DFT results

Task: estimate the SevenNet-0 (machine-learned potential) result for ZnCdMg2O4 in #156 (P3m1-ordered, unlike-pair fraction 40%).
Answer: mean atomic volume 13.4 A^3/atom

Q: What does DFT-PBEsol give for B20 OsSi?
A: The mean atomic volume is 13.3 A^3/atom.
In experiments on it, the volume is 13.22 Å³/atom (diffraction).

Q: What does PW91 give for HfBaN2 in #160?
A: The mean atomic volume is 20.1 A^3/atom.

Task: estimate the DFT-PBEsol result for Hg2CdMgTe4 in #25.
Answer: mean atomic volume 34.5 A^3/atom

Task: estimate the DFT-PBEsol result for TaVS5 in I4mm (at 1 GPa).
Answer: mean atomic volume 30.4 A^3/atom

Q: What does PET-OMat-S (machine-learned potential) give for HfNbC2 in R-3m?
A: The mean atomic volume is 11.9 A^3/atom.

Task: estimate the WC result for Ruddlesden-Popper Sr2SnO4 in I4/mmm.
Answer: mean atomic volume 15.0 A^3/atom

Task: estimate the MACE-MPA-0 (machine-learned potential) result for ZrAl2PbO6 in #123.
Answer: mean atomic volume 10.6 A^3/atom

Task: estimate the rev-vdW-DF2 result for Ti3Hf3Al2C4 in P-3m1.
Answer: mean atomic volume 14.0 A^3/atom

Q: What does LAK give for orthorhombic perovskite NbRbO3?
A: The mean atomic volume is 14.4 A^3/atom.
Measurements on NbRbO3 (Amm2) find a volume of 13.63 Å³/atom (300 K, diffraction).

Q: What does DFT-r2SCAN give for Ge4Si3C in P3m1?
A: The mean atomic volume is 18.9 A^3/atom.

Q: What does DFT (LDA) give for PbHgSe2 in Cm?
A: The mean atomic volume is 26.9 A^3/atom.

Q: What does MACE-MPA-0+D3(BJ) (machine-learned potential) give for 4H-ZnSe?
A: The mean atomic volume is 22.9 A^3/atom.
Measurements on ZnSe (F-43m) find a volume of 22.55 Å³/atom (diffraction).

Q: What does DFT-PBE give for WC-type MoN?
A: The mean atomic volume is 10.2 A^3/atom.
Measurements on MoN (P63mc) find a volume of 10.01 Å³/atom (diffraction).

Task: estimate the DFT-r2SCAN result for BiTlSe2 in #166.
Answer: mean atomic volume 30.2 A^3/atom

Task: estimate the MACE-MPA-0 (machine-learned potential) result for ReCsS4 in #141.
Answer: mean atomic volume 34.5 A^3/atom

Task: estimate the SevenNet-l3i5 (machine-learned potential) result for TlMn3Te3 in #176.
Answer: mean atomic volume 23.8 A^3/atom

Q: What does DFT-PBEsol give for tetragonal SiS2?
A: The mean atomic volume is 21.7 A^3/atom.
As measured, it has a volume of 21.34 Å³/atom (diffraction).

Task: estimate the DFT-PBEsol result for AlIn3B2As6 in #8 (at 2.5 gigapascals).
Answer: mean atomic volume 21.1 A^3/atom

Task: estimate the DFT-PBE result for In8P7As in #8 ((010)-plane biaxial strain: -2%).
Answer: mean atomic volume 26.1 A^3/atom

Q: What does SevenNet-l3i5 (machine-learned potential) give for VTi6SiC4 in #187 ((10-10)-plane biaxial strain: +2%)?
A: The mean atomic volume is 12.6 A^3/atom.

Q: What does PET-OMAD-S (machine-learned potential) give for HfSnO4 in Cmmm (-2.4% uniaxial strain along [100])?
A: The mean atomic volume is 12.1 A^3/atom.

Q: What does DFT-r2SCAN give for Si4CSn3 in #6 ([010] axis strained uniaxially by +3%)?
A: The mean atomic volume is 22.2 A^3/atom.

Q: What does PET-OMat-S (machine-learned potential) give for ZrHfO4 in #59?
A: The mean atomic volume is 11.4 A^3/atom.